Simulation summary

Task: estimate the r²SCAN+rVV10 result for body-centered tetragonal zinc oxide.
Answer: calculated band gap 1.16 eV
When ZnO (P63mc) is measured, the band gap is 3.2 eV (300 K).

Task: estimate the HSE06 result for CsCu₂F₆ [#141].
Answer: calculated band gap 0.00 eV

Q: What does HSE06 give for ilmenite-type CuVO₃ [#148]?
A: The calculated band gap is 1.45 eV.

Q: What does HSE06 give for Li₃Ca₂SbO₆ [#12]?
A: The calculated band gap is 5.03 eV.

Task: estimate the r2SCAN result for Ag2ZrGa [Cmcm].
Answer: calculated band gap 0.00 eV

Q: What does HSE06 give for K₂SiC₂₃N(PF₆)F₆ [#1]?
A: The calculated band gap is 0.32 eV.

Task: estimate the r2SCAN result for Ca₂CuIn [#38].
Answer: calculated band gap 0.00 eV

Task: estimate the HSE06 result for Mg₂(CH₂O₂N)(BO₃) [#4].
Answer: calculated band gap 6.15 eV

Q: What does r²SCAN+rVV10 give for pyrite-type manganese disulfide?
A: The calculated band gap is 0.98 eV.
Experimentally, it has a band gap of 2.0 eV (approximate value quoted from Zhou et al.).

Task: estimate the r²SCAN0 result for Li2Ca2NdYF12 [Pc] (remark: 4f levels left out).
Answer: calculated band gap 11.72 eV

Q: What does r2SCAN give for Mg₆As [#25]?
A: The calculated band gap is 0.00 eV.

Task: estimate the HSE06 result for YPdF₇ [#4].
Answer: calculated band gap 4.05 eV

Q: What does r2SCAN give for Fe3B [P42/n]?
A: The calculated band gap is 0.00 eV.

Q: What does r2SCAN give for Fe5ZnN2 [Cmmm]?
A: The calculated band gap is 0.00 eV.

Q: What does r²SCANh give for CaCu₂O₂ [#141]?
A: The calculated band gap is 2.48 eV.

Task: estimate the HSE06 result for AlSnF₇ [#74].
Answer: calculated band gap 7.41 eV